CH3ClN4O4 (P21/c): theory against experiment

Volume: calculated: r2SCAN+rVV10 10.18 Å³/atom | expt.: 10.78 Å³/atom (200 K, diffraction)